Crystal; Space group; System; Functional; Result; experiment
9R Li; R-3m; -; DFT-PBEsol; mean atomic volume 20.1 Å^3/atom; volume 21.06 Å³/atom (20 K, diffraction)
monoclinic Co6Al5Ga3; Pm; Pm ordered phase, 58% dissimilar pairs; hybrid DFT (HSE06); density of states within about 0.4 eV of the Fermi energy 0.459 states/eV per atom; -
WCu2Al8; C2/m; -; DFT (r2SCAN); "density 5.424 g/cc; ⟨dNN⟩ 2.618 Å; cell length a 9.275 Å; b 3.612 Å; c 10.23 Å; conventional unit-cell parameter β 109.7 deg"; -
monoclinic PbGe3Te4; Cm; -; r2SCANh; calculated energy band gap 1.09 eV; -
Pb3CdS4; P4/mmm; P4/mmm order; DFT-PBEsol; mean atomic volume 24.4 Å^3/atom; -
trigonal Zn2Hg2STe3; P3m1; -; DFT-PBEsol; E_form -0.28 eV atom⁻¹; -
monoclinic ZnTi2Te4; C2/m; -; PET-OMat-S (machine-learned potential); bulk modulus 44 GPa; -
tetragonal Ba2HfTaO6; P4/mmm; +2% (110) biaxial strain, out-of-plane dimension fixed; DFT (r2SCAN); calculated energy band gap 0.00 eV; -